SnSSe, 2D sheet by DFT (PBEsol) (remark: without LO-TO splitting) → highest optical phonon frequency at Γ 339 1/cm
Ba2ZrNbO6 (P4/mmm) by MACE-MPA-0 (machine-learned potential) (remark: without LO-TO splitting) → highest optical phonon frequency at Γ 574 1/cm
rock-salt lanthanum phosphide, under biaxial strain of +2.4% in the (001) plane by PET-OMat-S (machine-learned potential) (remark: without LO-TO splitting) → highest optical phonon frequency at Γ 173 1/cm
V2Nb3CN4 (Immm) by PET-OMAD-S (machine-learned potential) (remark: without LO-TO splitting) → highest optical phonon frequency at Γ 720 1/cm
MnFe4Pd2Ni3 (P4mm) by PET-OMat-S (machine-learned potential) (remark: without LO-TO splitting) → highest optical phonon frequency at Γ 266 1/cm
Na2HCl (R-3m) by DFT-LDA (remark: without LO-TO splitting) → highest optical phonon frequency at Γ 680 1/cm
CdHgMg2Se4 (Pmm2), under +1.5% shear between [010] and [100] by PET-OMAD-S (machine-learned potential) (remark: without LO-TO splitting) → highest optical phonon frequency at Γ 276 1/cm
Ni3Si (Pm-3m) by r2SCAN meta-GGA (remark: without LO-TO splitting) → highest optical phonon frequency at Γ 338 1/cm
NbC (niobium carbide) (P63/mmc), at the lattice parameters of NbN by PET-MAD-S 1.6 (machine-learned potential) (remark: without LO-TO splitting) → highest optical phonon frequency at Γ 858 1/cm
SnSiO4 (P21) by MACE-MPA-0+D3(BJ) (machine-learned potential) (remark: without LO-TO splitting) → highest optical phonon frequency at Γ 1043 1/cm
ordered Sc0.5In0.5N (P4/mmm), -3% axial strain in the [110] direction by r2SCAN meta-GGA (remark: without LO-TO splitting) → highest optical phonon frequency at Γ 521 1/cm
HfGe (Fm-3m) by DFT (PBEsol) (remark: without LO-TO splitting) → highest optical phonon frequency at Γ 228 1/cm
trigonal GST-147 by rVV10 (remark: without LO-TO splitting) → highest optical phonon frequency at Γ 159 1/cm
ZrAgZnC2 (I-4m2) by DFT (PBEsol) (remark: without LO-TO splitting) → highest optical phonon frequency at Γ 650 1/cm
rock-salt lead selenide (Fm-3m), under biaxial strain of -0.8% in the (001) plane by DFT (PBE) (remark: without LO-TO splitting) → highest optical phonon frequency at Γ 46 1/cm [measured: unstrained PbSe (NaCl type, Fm-3m): zone-centre TO phonon = 44 cm⁻¹ (77 K)]
Ag4CuPdIn2 (Pmm2) by DFT (PBE) (remark: without LO-TO splitting) → highest optical phonon frequency at Γ 166 1/cm
AgAsO2 (C2), +0.5% uniaxial strain along [001] by DFT (PBEsol) (remark: without LO-TO splitting) → highest optical phonon frequency at Γ 738 1/cm
PbSi7C8 (P3m1), under 20 GPa by DFT (PBEsol) (remark: without LO-TO splitting) → highest optical phonon frequency at Γ 1018 1/cm
ZnHgSTe (R3m), on the lattice of CdHgSTe by DFT (PBE) (remark: without LO-TO splitting) → highest optical phonon frequency at Γ 232 1/cm
ordered NbAs0.5P0.5 (Imm2), +1% axial strain in the [100] direction by DFT (PBE) (remark: without LO-TO splitting) → highest optical phonon frequency at Γ 363 1/cm
GaAlN2 (R3m) by SevenNet-0 (machine-learned potential) (remark: without LO-TO splitting) → highest optical phonon frequency at Γ 670 1/cm
TiHfSiGe (Pmmm) by PET-OMAD-S (machine-learned potential) (remark: without LO-TO splitting) → highest optical phonon frequency at Γ 344 1/cm
Li2MnCoP2 (P-4m2), under biaxial strain of +0.5% in the (001) plane by DFT (PBE) (remark: without LO-TO splitting) → highest optical phonon frequency at Γ 409 1/cm
PtSSe, sheet by PET-OMAD-S (machine-learned potential) (remark: without LO-TO splitting) → highest optical phonon frequency at Γ 317 1/cm
cubic scandium nitride by DFT (PBE) (remark: without LO-TO splitting) → highest optical phonon frequency at Γ 283 1/cm [measured: ScN (Fm-3m): highest zone-centre phonon = 340.7 cm⁻¹ (film, spectroscopic ellipsometry)]
FeB-type titanium monosilicide, -1% axial strain in the [010] direction by DFT (PBEsol) (remark: without LO-TO splitting) → highest optical phonon frequency at Γ 471 1/cm
PbSrTi2O6 (P4mm) by DFT (PBEsol) (remark: without LO-TO splitting) → highest optical phonon frequency at Γ 762 1/cm
GaSb3N4 (P-43m) by DFT (PBE) (remark: without LO-TO splitting) → highest optical phonon frequency at Γ 427 1/cm
heazlewoodite-type trinickel diselenide, ε_biax = -1.5% in the (0001) plane, all other strains zero by DFT-LDA (remark: without LO-TO splitting) → highest optical phonon frequency at Γ 310 1/cm
ThTi2O6 (thorium titanate) (C2/m) by SevenNet-l3i5 (machine-learned potential) (remark: without LO-TO splitting) → highest optical phonon frequency at Γ 736 1/cm [measured: highest zone-centre phonon = 765 cm⁻¹ (brannerite (monoclinic), ceramic, Raman spectroscopy)]
HfPdSi (Pnma) by DFT (PBE) (remark: without LO-TO splitting) → highest optical phonon frequency at Γ 349 1/cm
rock-salt scandium arsenide by DFT (PBE) (remark: without LO-TO splitting) → highest optical phonon frequency at Γ 232 1/cm